crystal & space group & case & theory & remark & result & measured \\
\hline
V$_2$WTaS$_8$ & Pmm2, No. 25 & +2.4% biaxial strain parallel to (010), zero out-of-plane strain & HSEsol & - & maximum local spin moment 1.503 μ_B & - \\
MnSr$_2$O$_3$ & Immm, No. 71 & - & HSE & doubtful: the k-mesh, or the interpolation on it, may be too coarse & maximum local spin moment 3.466 μ_B & - \\
RhLi$_3$O$_4$ & Cmmm, No. 65 & +1% biaxial strain parallel to (010) & r²SCAN+D3(BJ) & - & maximum local spin moment 0.928 μ_B; strain-induced change in total energy 1.042 meV atom⁻¹; ⟨σ$_∥$⟩ (tension positive) 1.901 GPa & - \\
FeCsF$_6$ & R-3m, No. 166 & lattice fixed to that of CsOsF$_6$ & rSCAN & - & maximum local spin moment 2.518 μ_B & - \\
SnNiF$_6$ & R-3, No. 148 & -3% uniaxial strain parallel to [0001] & r²SCAN & - & maximum local spin moment 1.772 μ_B; strain-induced change in total energy 2.211 meV atom⁻¹; uniaxial stress (tension positive) -1.750 GPa & - \\
CuC$_4$N$_2$H$_4$Cl$_2$ & C2/m, No. 12 & under 6 GPa pressure & vdW-DF & - & maximum local spin moment 0.490 μ_B & - \\
AlRuSr$_2$O$_6$ & Fm-3m, No. 225 & +1% biaxial strain parallel to (001) & HSE & not the ground state & maximum local spin moment 1.780 μ_B; strain-induced change in total energy 2.338 meV atom⁻¹; ⟨σ$_∥$⟩ (tension positive) 3.242 GPa & - \\
samarium nickel phosphide (SmNi₂P₂) & No. 69 & (001) in-plane biaxial strain of +3%, no out-of-plane cell relaxation & MS0 & doubtful: the run may have ended in a false, metastable or unconverged electronic or spin state & maximum local spin moment 3.902 μ_B & - \\
Zr$_2$VSe$_2$S$_4$ & C2/m, No. 12 & - & HSE06+D3(BJ) & doubtful: the cell isn't fully relaxed & maximum local spin moment 1.043 μ_B & - \\
CrInCaF$_6$ & P312, No. 149 & lattice fixed to that of CaInVF$_6$ & DFT-LDA & - & maximum local spin moment 2.704 μ_B & - \\
ZnMnSr$_2$O$_2$Se$_2$ & Cm, No. 8 & - & LDA+U & - & maximum local spin moment 4.446 μ_B & - \\
Mn$_2$SrAs$_2$ & I4/mmm, No. 139 & under 0.5 GPa pressure & r²SCAN & - & maximum local spin moment 3.990 μ_B & Mn2SrAs2 (trigonal CaAl2Si2-type, P-3m1) at ambient pressure: ordered moment 3.6 μB (for Mn, neutron diffraction) \\
ScGdO$_2$ & R-3m, No. 166 & lattice fixed to that of LuScO$_2$ & HSE & - & maximum local spin moment 6.858 μ_B & - \\
CoSi$_2$N$_2$S$_2$ & C2/m, No. 12 & under 2 GPa pressure & HSE & - & maximum local spin moment 1.036 μ_B & - \\
Ba2OsBiO6 & R-3 & +1.5% uniaxial strain along [1-100], other dimensions held & GGA-PBEsol & not the ground state & maximum local spin moment 1.505 μ_B; strain-induced change in total energy 1.974 meV atom⁻¹; uniaxial stress (tension positive) 2.830 GPa & - \\
MnO & Cmc21 & - & PBEsol+SOC & - & maximum local spin moment 4.006 μ_B; magnitude of the largest atomic orbital magnetic moment 0.001 μ_B & MnO (rock-salt, Fm-3m): ordered moment 4.7 μB (for Mn) \\
MoCs$_2$F$_5$ & P4/mmm, No. 123 & - & WC & not the ground state & maximum local spin moment 1.898 μ_B & - \\
TiYBr$_2$Cl$_4$ & P1, No. 1 & - & BEEF-vdW & - & maximum local spin moment 0.891 μ_B; ΔE$_{mix}$ vs. P1 YBrCl$_2$ and P1 TiBrCl$_2$ 16.28 meV atom⁻¹ & - \\
VF2Cl2 & P2/c & at 4.5 GPa & LDA+U & - & maximum local spin moment 1.031 μ_B & - \\
FeF4 & Cmmm & - & HSE & not the ground state & maximum local spin moment 3.333 μ_B & - \\
NaMnCl3 & R-3 & +3% biaxial strain in the (11-20) plane & optB86b-vdW & - & maximum local spin moment 4.443 μ_B & - \\
M'-type gadolinium tantalate & - & -2% biaxial strain parallel to (001) & HSE & - & maximum local spin moment 6.940 μ_B; strain-induced change in total energy 8.975 meV atom⁻¹; ⟨σ$_∥$⟩ (tension positive) -5.864 GPa & - \\
FeCaOS & P2$_1$, No. 4 & - & PBE0 & - & maximum local spin moment 3.505 μ_B & - \\
MnCaTe$_2$O$_8$ & C2/m, No. 12 & - & HSE & - & maximum local spin moment 2.729 μ_B & - \\